Computed values

compound & symmetry & case & experiment & theory & remark & result \\
\hline
tetragonal CuLa₂LiO₂S₂ & P-4m2, no. 115 & - & - & SevenNet-l3i5 (machine-learned potential) & - & bulk modulus B0 77 GPa \\
PbAl2SnO6 & Amm2 & - & - & DFT-r2SCAN & - & energy at which optical absorption first reaches 10 per micrometre 2.916 eV; reflectivity R(λ = 589 nm) 19.27 %; n(589 nm) 2.543; optical constant k at λ = 589 nm 0.220; n(193 nm) 2.213; optical constant k at λ = 193 nm 1.015 \\
rhombohedral C₃Hf₂OSn₂ & R-3m, no. 166 & at 15 GPa & - & DFT-HSE06 & - & cell volume per atom 12 Å^3/atom \\
tetragonal PPt₂ & P4/mmm, no. 123 & - & - & DFT-PBEsol & - & calculated VBM–CBM gap 0.0 eV \\
triclinic AlGaIn₂Se₄ & P1, no. 1 & - & - & DFT (LDA) & - & calculated VBM–CBM gap 0.3 eV \\
C3BrN & P21/m & at 8 GPa & - & rev-vdW-DF2 & doubtful & harmonic mean of the directional hole effective masses 0.931 m_0 \\
orthorhombic CoNiSc₆ & Fmmm, no. 69 & - & - & DFT-PBEsol & - & cell length a 6.301 Å; unit-cell parameter b 6.302 Å; cell parameter along the c axis 15.67 Å; mass per unit volume 4.136 g/cc; mean nearest-neighbour (NN) spacing 2.798 Å \\
triclinic C₁₀H₆Br₂AgI₄N₂ & P-1, no. 2 & at 3 GPa & - & DFT (LDA) & - & cell volume per atom 15 Å^3/atom \\
monoclinic GaSe₂Te₂TlZn & C2, no. 5 & on the lattice of ZnInGaSe2Te2 & - & HSE03 & - & electron band mass 0.19 m_0 \\
rhombohedral Al₃As₇Ga₃In & R3m, no. 160 & -0.75% biaxial strain in the (0001) plane & - & DFT-HSE06 & - & cell length a 4.029 Å; cell parameter along the c axis 70.00 Å; mass per unit volume 4.705 g/cc; mean nearest-neighbour (NN) spacing 2.466 Å; minimum first-shell distance around In 2.555 Å; longest center-to-vertex distance in the In coordination polyhedron 2.631 Å \\
orthorhombic ClF₃Si & Cmc2₁, no. 36 & at 3 GPa & - & rVV10 & - & cell volume per atom 15 Å^3/atom \\
monoclinic B₃N₂Zr₆ & C2/m, no. 12 & - & - & DFT-r2SCAN & - & formation energy -1.1 eV/atom \\
alpha-tetrathiafulvalene (C6H4S4) & P21/c & at 8 GPa & - & r2SCAN+D3(BJ) & without LO-TO splitting & highest phonon wavenumber at q = 0 (without LO–TO splitting) 3278 cm-1 \\
cubic Mn₄TaTi & F-43m, no. 216 & - & - & DFT (LDA) & - & calculated VBM–CBM gap 0.0 eV \\
NiMoCl6 & R-3 & - & - & DFT-r2SCAN & - & bulk modulus B0 38 GPa \\
Ba2Ir2Al7Sn & P2/m & - & - & MACE-MPA-0 (machine-learned potential) & - & shear modulus (VRH average) 25.90 GPa; VRH Young's modulus 68.25 GPa; Poisson's ratio (Voigt–Reuss–Hill average) 0.318; longitudinal sound speed in the polycrystalline material 4.030 km/s; vt (polycrystal) 2.083 km/s; θD from elastic constants 246.2 K \\
cubic CoLa₃O & Pm-3m, no. 221 & - & - & MACE-MPA-0 (machine-learned potential) & - & frequency of the lowest Γ-point optical mode (negative values denote imaginary frequencies) -86.60 cm-1 \\
monoclinic Cl₂HgPb₂S₂ & C2/m, no. 12 & - & - & DFT-r2SCAN & - & electron band mass 0.56 m_0 \\
beta-MoNi₄ & - & +0.75% uniaxial strain along [110] & unstrained MoNi4 (I4/m): a = 5.72, c = 3.564 Å & DFT-r2SCAN & - & cell parameter along the c axis 3.508 Å; mass per unit volume 9.659 g/cc; mean nearest-neighbour (NN) spacing 2.502 Å; minimum first-shell distance around Mo 2.513 Å; longest center-to-vertex distance in the Mo coordination polyhedron 2.553 Å; average transverse strain -0.258 % \\
orthorhombic C₂N₂ & Pbca, no. 61 & +2% biaxial strain in the (001) plane & - & GW (G0W0@r2SCAN) & - & calculated smallest valence-to-conduction band gap at the same k-point 9.194 eV \\
monoclinic PtS₄Zr & P2/m, no. 10 & +1% biaxial strain in the (100) plane & - & r2SCAN+D3(BJ) & - & calculated VBM–CBM gap 0.9 eV \\
orthorhombic Fe₃Mn₂Ni₆Pd & Pmm2, no. 25 & - & - & DFT-HSE06 & doubtful: the cell isn't fully relaxed & formation energy -0.2 eV/atom \\
Li2Y2SiS6 & Cc & - & - & DFT-PBEsol & - & shear modulus (VRH average) 15.87 GPa; VRH Young's modulus 42.25 GPa; Poisson's ratio (Voigt–Reuss–Hill average) 0.331; longitudinal sound speed in the polycrystalline material 4.639 km/s; vt (polycrystal) 2.333 km/s \\
monoclinic Cs₄O₄Pt & C2/m, no. 12 & - & - & DFT-PBEsol & - & electronic DOS in a window of about ±0.2 eV centered on the Fermi energy 1.236 states/eV per atom \\
MnCr2SnO6 & R3 & - & - & rigid-ion Morse (force field) & - & frequency of the lowest Γ-point optical mode (negative values denote imaginary frequencies) 178.5 cm-1 \\
monoclinic C₆H₉N₃Se₂ & P2₁, no. 4 & - & - & HSE06+D3 & - & calculated smallest valence-to-conduction band gap at the same k-point 2.080 eV \\
CsRbAgBi & P21/m & - & - & DFT-r2SCAN & - & electron band mass 0.20 m_0 \\
monoclinic In₇Pt₄Rh₂Sn & Pm, no. 6 & +1.6% uniaxial strain along [100] & - & DFT-r2SCAN & - & cell length a 7.335 Å; unit-cell parameter b 4.138 Å; cell parameter along the c axis 9.926 Å; mass per unit volume 10.85 g/cc; mean nearest-neighbour (NN) spacing 2.698 Å; minimum first-shell distance around Rh 2.721 Å \\
orthorhombic InN₄Sc₂Y & Pmmm, no. 47 & - & - & DFT-PBEsol & doubtful & harmonic mean of the directional hole effective masses 0.573 m_0 \\
orthorhombic Bi₂Fr₉Sb & Immm, no. 71 & -1.5% biaxial strain in the (010) plane & - & DFT-HSE06 & - & longest center-to-vertex distance in the Fr coordination polyhedron 5.047 Å; (010) out-of-plane strain 2.471 % \\
rhombohedral Bi & R-3m, no. 166 & +0.75% shear strain between [1-100] and [11-20] & - & DFT-r2SCAN & doubtful: the k-mesh, or the interpolation on it, may be too coarse & electronic DOS in a window of about ±0.2 eV centered on the Fermi energy 0.072 states/eV per atom \\
monoclinic C₂Ge₅Si₅ & Cm, no. 8 & - & - & PET-OMat-S (machine-learned potential) & without LO-TO splitting & highest phonon wavenumber at q = 0 (without LO–TO splitting) 609 cm-1 \\